First-principles data

Crystal & Symmetry & System & Functional & Result & measured \\
\hline
Ga2O3 & Pbcn & (211) surface & DFT (r2SCAN) & E_surf 1.3 J/m^2 & - \\
F4 Mn1 Tl1 & C2/c & - & r2SCAN+U & ρ_calc 6.14 g cm⁻³; signed distance to the hull of all other phases (positive above) -30 meV per atom & - \\
Cd1 Cu2 S3 Si1 Te1 & Cm & - & DD-r2SCANH with spin-orbit coupling & offset of the lowest direct gap above the band gap computed with DD-r²SCANH 0.03 eV & - \\
Np1 O12 Sm6 & R-3 & - & Boltzmann equation in r2SCAN & off-diagonal share of the lattice thermal conductivity at 300 K from r2SCAN Boltzmann transport 8.62 %; r2SCAN BTE mode-averaged phonon linewidth normalized by frequency at 300 K 2.02 % & - \\
Ag2 F6 In1 & P321 & - & DFT (r2SCAN) & ρ_calc 5.40 g cm⁻³; signed distance to the hull of all other phases (positive above) 27 meV per atom; cohesive energy of the solid 3.42 eV/atom; Fermi-level density of states 0.28 per eV per atom & - \\
Cu2 K1 S4 Ta1 & Ama2 & - & an optimally tuned hybrid with spin-orbit coupling & calculated E_gap 3.7 eV & - \\
Ga4 Mg7 Sr3(10-1) surface & C2/m & - & DFT (r2SCAN) & E_surf 0.8 J/m^2 & - \\
Fe2 La1 O7 Sr2 & Cmme & - & DFT (r2SCAN) & net magnetization 0.0 μB per atom & - \\
Au1 Pb2 Sn1 & I-42m & - & r2SCAN+rVV10 & V/N 26 Å³/atom & - \\
Al4 Pt1 Si2 Tb2 & I4/mmm & - & DFT (r2SCAN) & ρ_calc 6.63 g cm⁻³; signed distance to the hull of all other phases (positive above) 14 meV per atom; Fermi-level density of states 0.31 per eV per atom & - \\
Al3 Ir1(0001) surface & P6_3/mmc & - & DFT (r2SCAN) & work function Φ 3.7 eV & - \\
C2 Ti1 Zr2 & C2/m & - & DFT (r2SCAN) & shear modulus μ 120 GPa; Young modulus 293 GPa & - \\
beta-MoB2 & R-3m & - & r2SCAN+rVV10, from the Fermi surface & mean plasma energy ħω_p 6.30 eV & - \\
Na3 O31 Ta12 & Pm & - & r2SCAN, from the optical spectrum & Drude plasma frequency 1.20 eV & - \\
orthorhombic praseodymium scandium oxide & - & - & r2SCAN+rVV10 & V/N 13 Å³/atom & volume = 13.01 Å³/atom (298 K, diffraction) \\
Cu2Ge & Pnma & - & phonons alone in r2SCAN, at 300 K & electron MFP at 300 K from r²SCAN 7.3 nm & - \\